First-principles data

K2PdC2 (space group P-3m1, trigonal), (11-20) surface plane, 5.2-Å-thick slab / PBE / VBM depth below vacuum: 1.71 eV
BiSbTe3, neutral Bi-on-Sb antisite defect in a sheet, supercell of 20 atoms / PBE+D3(BJ) / VBM depth below vacuum: 5.15 eV
ordered AlTe0.5Se0.5, Bi incorporated on the Se sublattice in a sheet, sublattice concentration 1/12 / PBE (remark: doubtful) / VBM depth below vacuum: 5.17 eV
ordered RbCl0.5I0.5 (space group P4/mmm, tetragonal), (110) surface plane, 5.8-Å-thick slab / PBEsol / VBM depth below vacuum: 5.37 eV
YBiI6 (space group R3), sheet, 1 layer / PBE+D3(BJ) / VBM depth below vacuum: 6.48 eV
Ge2SiC (space group R3m), (11-20) surface, 3.5 Å film / LDA / VBM depth below vacuum: 5.03 eV
AlBN2, (11-20) slab, approx. thickness: 8 Å, orientation: {110} (parent cubic basis) / PBE / VBM depth below vacuum: 4.99 eV
Ge2SSe, sheet / PBE / VBM depth below vacuum: 4.67 eV
ordered Ga0.6Al0.4P (space group R3m, rhombohedral), (11-20) surface plane, 3.9-Å-thick slab / PBE / VBM depth below vacuum: 5.77 eV
zinc-blende SiC, (110) surface plane, 4.6 Å thick hydrogen-passivated film / HSE06@PBE / VBM depth below vacuum: 5.88 eV
SnGe (space group F-43m), (110) surface, 11.0 Å film, hydrogen-capped / PBEsol / VBM depth below vacuum: 4.46 eV
wurtzite AlSb (space group P63mc), (11-20) surface, 4.4 Å film / PBE+D3 / VBM depth below vacuum: 5.30 eV; vs measured: AlSb (F-43m): ionisation energy = 5.2 eV
NaSbSeTe (space group R3m, rhombohedral), (11-20) surface plane, 8.4-Å-thick slab / PBE+D3(BJ) / VBM depth below vacuum: 4.47 eV
Zn2SO (space group Cm, monoclinic), (010) surface plane, 10.4-Å-thick slab / PBE / VBM depth below vacuum: 6.15 eV
tetradymite-type Bi2Se2Te, two-dimensional crystal, number of layers: 3 / LDA / VBM depth below vacuum: 5.46 eV
beta-Ga2O3, (100) surface plane, 11.9-Å-thick slab / PBEsol / VBM depth below vacuum: 7.08 eV
ordered AlP0.5Sb0.5 (space group R3m, rhombohedral), (11-20) surface plane, 4.1-Å-thick slab / HSE06 / VBM depth below vacuum: 6.01 eV
ordered Cd0.5Hg0.5Se0.5Te0.5 (space group R3m, rhombohedral), (11-20) surface plane, 6.7-Å-thick slab / rev-vdW-DF2 / VBM depth below vacuum: 5.29 eV
anticotunnite Cs2Se, (001) surface plane, 21.4-Å-thick slab / LDA / VBM depth below vacuum: 3.09 eV
CsNaCl2 (space group R-3m), (11-20) surface, 4.4 Å film / SCAN / VBM depth below vacuum: 6.23 eV
rutile-type CaBr2 (space group P42/mnm, tetragonal), (001) surface plane, 4.4-Å-thick slab / r2SCAN / VBM depth below vacuum: 7.71 eV
RbBH4, (001) slab, film thickness ~10 Å, plane indexed on the ordered lattice / HSE06 / VBM depth below vacuum: 7.43 eV
pyrite-type SnO2 (space group Pa-3), (001) surface, 10.2 Å film / PBEsol / VBM depth below vacuum: 7.41 eV; vs measured: SnO2 (rutile, P42/mnm): ionisation energy = 8.5 eV
GeSb2S2Te2, two-dimensional crystal / PBE+D3(BJ) (remark: doubtful) / VBM depth below vacuum: 5.20 eV
Hf2ZrS3Se3 (space group Cm, monoclinic), two-dimensional crystal, number of layers: 2 / r2SCAN (remark: doubtful) / VBM depth below vacuum: 6.00 eV
M'-YTaO4 (space group P2/c, monoclinic), (010) surface plane, 10.8-Å-thick slab / LDA / VBM depth below vacuum: 7.80 eV
4H-CdI2 (space group P63mc), sheet, 2 layers / HSE06@PBE / VBM depth below vacuum: 6.86 eV
NaBiS2 (space group R-3m, rhombohedral), (11-20) surface plane, 8.1-Å-thick slab / optB88-vdW / VBM depth below vacuum: 4.82 eV
Ga2AlNP2 (space group Imm2, orthorhombic), (100) surface plane, 5.5-Å-thick slab / revPBE / VBM depth below vacuum: 4.94 eV
wurtzite ZnSe (space group P63mc, hexagonal), (10-10) surface plane, 10.5-Å-thick slab / PBE / VBM depth below vacuum: 5.69 eV; vs measured: ZnSe (phase not stated): ionisation energy = 6.82 eV (photothreshold)
In3Al2GaP3As3 (space group Cm, monoclinic), (010) surface plane, 18.4-Å-thick slab / PBE0@PBE / VBM depth below vacuum: 5.93 eV
ordered W0.5Mo0.5Se2 (space group C2/m, monoclinic), two-dimensional crystal, 1-layer slab / r2SCAN+D3(BJ) / VBM depth below vacuum: 5.38 eV